{"formula": "CoRuScZr", "sg": "P4mm, #99", "xc": "HSE06", "calculated band-gap energy [eV]": 0.0}
{"formula": "ilmenite zinc tin trioxide", "xc": "r2SCAN+rVV10", "calculated band-gap energy [eV]": 2.2, "experiment": "band gap = 3.7 eV (powder, optical absorption)"}
{"formula": "GaLi2ScSe4", "sg": "I-4, #82", "xc": "DD-r2SCANH", "calculated band-gap energy [eV]": 3.8}
{"formula": "Cd2Rb2SnTe4", "sg": "C2/m, #12", "case": "on the lattice of Rb2SnZn2Te4", "xc": "r2SCAN+SOC", "calculated band-gap energy [eV]": 1.1}
{"formula": "GaO2Pd", "sg": "P63/mmc, #194", "xc": "PBEsol+DMFT", "calculated band-gap energy [eV]": 0.0}
{"formula": "Zn2TiO4", "sg": "C2/m", "case": "on the lattice of Zn2HfO4", "xc": "HSE06", "calculated band-gap energy [eV]": 3.8, "experiment": "unstrained Zn2TiO4 (cubic inverse spinel, Fd-3m): optical gap = 3.56 eV (direct Tauc plot, phase assigned within multiphase powder, diffuse reflectance Tauc plot)"}
{"formula": "BeP4SiSnZn", "sg": "I-4, #82", "case": "on the lattice of BeCdSnSiP4", "xc": "r²SCAN", "calculated band-gap energy [eV]": 1.2}
{"formula": "ZnAl2SiN4", "sg": "I-42m", "xc": "BEEF-vdW", "calculated band-gap energy [eV]": 3.5}